monoclinic NiNb3Si3 [C2/m, no. 12] by DFT (PBEsol) -> formation enthalpy -0.72 eV per atom
hexagonal ordered GaTe0.25Se0.75 [P6_3mc, no. 186] by r2SCAN+rVV10 -> formation enthalpy -0.59 eV per atom
monoclinic CdAg2SiSeS3 [Cm, no. 8] by r2SCAN meta-GGA -> formation enthalpy -0.53 eV per atom
monoclinic AlAg5 [C2/m, no. 12] by r2SCAN meta-GGA -> formation enthalpy -0.03 eV per atom
orthorhombic bismuth telluride [Pnma, no. 62] by HSE06+D3 -> formation enthalpy -0.21 eV per atom [measured: Bi2Te3 (R-3m): formation enthalpy = -79.21 kJ/mol (powder, 298 K, EMF of concentration cells)]
orthorhombic InSrP [Pnma, no. 62] by r2SCAN meta-GGA -> formation enthalpy -0.91 eV per atom
tetragonal Mo2Ti [I4/mmm, no. 139] by r2SCAN meta-GGA -> formation enthalpy -0.15 eV per atom
GeAs4Se7 [P-3m1] by optB86b-vdW -> formation enthalpy -0.14 eV per atom
rhombohedral MgBi12Sr7O38 [R3, no. 146] by r2SCANh -> formation enthalpy -1.50 eV per atom
monoclinic W3Pr2O12 [C2/c, no. 15] by r2SCAN meta-GGA -> formation enthalpy -2.83 eV per atom
tetragonal Be4CdTe5 [I-4m2, no. 119] by r2SCAN meta-GGA -> formation enthalpy -0.45 eV per atom
Ba2Bi3 [Immm] by r2SCAN meta-GGA -> formation enthalpy -0.94 eV per atom
orthorhombic SnPtBa [Pnma, no. 62] by r2SCAN meta-GGA -> formation enthalpy -0.86 eV per atom
hexagonal Al3Hf5N [P6_3/mcm, no. 193] by DFT (PBEsol) -> formation enthalpy -0.70 eV per atom
tetragonal Sn3TiGa8Mg4N16 [I-4m2, no. 119] by r2SCANh -> formation enthalpy -0.66 eV per atom
triclinic Ga11O15N [P1, no. 1] by HSE06 hybrid DFT -> formation enthalpy -1.81 eV per atom
Li16Tl15Zn16MnS32 [P1] by r2SCANh -> formation enthalpy -0.95 eV per atom
Mg2GaPN4 [Pc] by vdW-DF-cx -> formation enthalpy -0.94 eV per atom
hexagonal Ta3Sn5O12F [P6_3/m, no. 176] by r2SCAN meta-GGA -> formation enthalpy -2.07 eV per atom
12R-FeLiRb2F6 [R-3m, no. 166] by r2SCAN+U -> formation enthalpy -2.98 eV per atom
MgTiN2 [R-3m], no spin by r2SCAN meta-GGA -> formation enthalpy -1.56 eV per atom
tetragonal Hg2CuBSe4 [I-42m, no. 121] by r2SCAN+rVV10 -> formation enthalpy -0.16 eV per atom
tetragonal Mn12Ge5 [I4/m, no. 87] by r2SCAN meta-GGA -> formation enthalpy -0.13 eV per atom
tetragonal MoTa2 [I4/mmm, no. 139] by r2SCAN meta-GGA -> formation enthalpy -0.16 eV per atom